First-principles data

PBEsol gives Zn2Cu2MgO5 in R3m a minimum optical phonon frequency ω_min at the Γ point (imaginary modes negative) of 52.72 cm-1. r2SCAN predicts that AgNa2P in Cmcm (remark: without LO-TO splitting) has a highest optical phonon frequency at Γ of 317 cm-1. r2SCAN+D3(BJ) gives BBr3 in P63/m (at 2 GPa) a volume per atom of 26.0 Å³/atom. Measurements on BBr3 (P63/m) at ambient pressure find a volume of 30.65 Å³/atom (diffraction). r2SCAN gives PbGe8Si3 in P3m1 (+1.5% shear deformation between [1-100] and [11-20]) (remark: without LO-TO splitting) a highest optical phonon frequency at Γ of 390 cm-1. HLE17 predicts that TlBa2SbO6 in I4/m has a calculated band-gap energy of 0.71 eV. PET-OMat-S (machine-learned potential) gives zinc-blende BeS in F-43m (+3% biaxial strain in the (001) plane) a minimum optical phonon frequency ω_min at the Γ point (imaginary modes negative) of 524.8 cm-1. AM05 gives Cd2Au2YMg in P-3m1 an average DOS within approximately ±0.2 eV of the Fermi level of 0.489 states/eV per atom. HSE06 gives Ga5P2As3 in Cm (at 6 GPa) (remark: without LO-TO splitting) a highest optical phonon frequency at Γ of 400 cm-1. LDA gives Sc3As2S in Immm (at 10 GPa) a volume per atom of 17.0 Å³/atom. optB88-vdW gives SnGeO4 in I41md a ΔE_mix vs. P42/mnm GeO2 and P42/mnm SnO2 of 44.44 meV per atom. vdW-DF-cx predicts that PtVNb6 in Pm-3 has a volume per atom of 16.9 Å³/atom. HSE06 predicts that CoIrRuNb in Pmmm (-1.6% (001) biaxial strain) has a calculated band-gap energy of 0.00 eV. LDA gives K5RbP2 in P3m1 (+1.5% (0001) biaxial strain, out-of-plane dimension fixed) a calculated band-gap energy of 0.17 eV. CHGNet 0.3.0+D3(BJ) (machine-learned potential) predicts that γ-CsPbI3 in Pnma has a minimum optical phonon frequency ω_min at the Γ point (imaginary modes negative) of 13.01 cm-1. HSE06 predicts that Mg3Zn2S5 in C2/m has a calculated Eg^dir of 2.421 eV. HLE17 predicts that Al2Se2Te in I41md has a direction-averaged hole mass mh (harmonic mean) of 2.171 m_e. HSE06 gives Mo2WTaP4 in Amm2 (remark: doubtful: it includes the strain energy of another functional's geometry) a formation energy from the elements of -0.76 eV/atom. HSE06 predicts that AuBiOS in Cmme has a volume per atom of 18.4 Å³/atom. r2SCAN0+SOC gives K2SrSiS3Se in P1 a calculated Eg^dir of 5.238 eV. HSE06 gives CaSr3SO3 in Pm-3m a density ρ of 4.065 g cm⁻³, a mean distance to the closest neighbouring atom of 2.694 Å, an a-axis length of 5.388 Å, a mean separation ⟨d⟩ between oxygen and its 6 closest neighbors of 2.694 Å and a mean separation ⟨d⟩ between sulfur and its 6 closest neighbors of 2.694 Å. HSE06 gives alpha-cristobalite SiO2 in P41212 (-1% (100) biaxial strain) a calculated band-gap energy of 7.46 eV. In experiments on unstrained SiO2 (quartz, P3121), the band gap is 9.0 eV (approximate). PBEsol gives Pd2PtIn3 in P-3m1 (remark: without LO-TO splitting) a highest optical phonon frequency at Γ of 153 cm-1. WC gives TiHfZr2 in Cmmm an average DOS within approximately ±0.2 eV of the Fermi level of 1.547 states/eV per atom and a ⟨vF⟩ of 4.033 10⁵ m/s. PBEsol predicts that Al3InPAsSb2 in Cm has a bulk modulus B of 61 GPa.